Simulation summary

Compound & Space group & System & Method & Result & expt. \\
\hline
orthorhombic ordered Ge$_{0.25}$Si$_{0.75}$ & Pmn2$_1$ & under biaxial strain of +3% in the (010) plane & SevenNet-l3i5 (machine-learned potential) & energy relative to the unstrained cell 18.52 meV/atom; mean in-plane stress, positive in tension 4.511 GPa & - \\
Ti2IrCo5 & Amm2 & - & MACE-MPA-0 (machine-learned potential) & volume 12 Å³ per atom & - \\
cubic Si$_7$C & P$\bar{4}$3m & ε$_{biax}$ = -4.5% in the (001) plane, all other strains zero & GFN1-xTB (tight binding) & density of states within about 0.2 eV of the Fermi level 0.202 states/eV per atom; energy relative to the unstrained cell 63.57 meV/atom; mean in-plane stress, positive in tension -13.13 GPa & - \\
trigonal InAl$_2$P$_2$As & P3m1 & - & PET-OMat-S (machine-learned potential) & bulk modulus 68 GPa & - \\
high quartz (SiO$_2$) & - & - & DFT (LDA) & energy relative to the Cmcm structure -10.77 meV/atom & - \\
tetragonal strontium zirconium titanium oxide (Sr$_3$ZrTi$_2$O$_9$) & P4/mmm & under biaxial strain of -1% in the (110) plane & DFT-PBEsol & energy relative to the unstrained cell 3.034 meV/atom; mean in-plane stress, positive in tension -3.637 GPa & - \\
rhombohedral MgGeN$_2$ & R3m & - & HSE03 & calculated band gap 1.4 eV & MgGeN2 (Pna21): band gap 4.28 eV (film, optical transmittance) \\
trigonal Ge$_2$SbAsS$_5$ & P3m1 & - & DFT-PBE & hole mass (harmonic mean over directions) 0.981 m_e & - \\